Calculated properties

K5PH2 (#123); PBE+D3; formation energy from the elements: -0.15 eV per atom
delafossite CuAlO2 (R-3m); PBEsol+D3; cell volume per atom: 9.8 Å3/atom; vs expt.: volume = 10.04 Å³/atom (diffraction)
CuAl3 (#123); GGA-PBEsol; unit-cell parameter a: 2.782 Å; unit cell dimension c: 7.627 Å; D_calc: 4.066 g/cm³; average nearest-neighbor distance: 2.644 Å
BaCdF2Cl2 (#166); GGA-PBEsol; D_calc: 4.143 g/cm³; unit-cell parameter a: 4.967 Å
GaAl3S4 (#121); MACE-MPA-0 (machine-learned potential); lowest zone-center optical phonon frequency (negative if imaginary): -127.0 1/cm
GeSi5C6 (#156); HSE06@PBE; calculated band gap: 2.63 eV
RuPtCu2Al8 (#5), -0.5% biaxial strain in the (001) plane; SevenNet-l3i5 (machine-learned potential); E(ε) − E(0): 0.269 meV atom⁻¹; mean biaxial stress (tension positive): -0.562 GPa
Li3Cd (Fm-3m); GGA-PBEsol; C44: 20.97 GPa; ν_VRH: 0.331
PbTi2SnO6 (#225); DFT-LDA; calculated minimum direct energy gap: 1.240 eV
InGaNAs (#156); PBE+D3(BJ); DOS within ~0.2 eV of E_F: 0.101 states/eV per atom
Mg2HgZnO4 (Amm2); GGA-PBE; cell volume per atom: 14.3 Å3/atom
InGeSbTe4 (I-4m2); GGA-PBE; formation energy from the elements: -0.06 eV per atom
In2GaAl3N6 (Cm); GGA-PBEsol; electron band mass: 0.20 mₑ
CoAl3 (#123); GGA-PBE; formation energy from the elements: -0.27 eV per atom; vs expt.: CoAl3 (phase not stated): formation enthalpy = -36.4 kcal/mol, or -0.395 eV/atom (298 K)
Cd3ZnSSe3 (#8), +3% biaxial strain in the (001) plane; GLLB-SC; electron band mass: 0.12 mₑ
ScInBN3 (#164); HSE; calculated band gap: 0.00 eV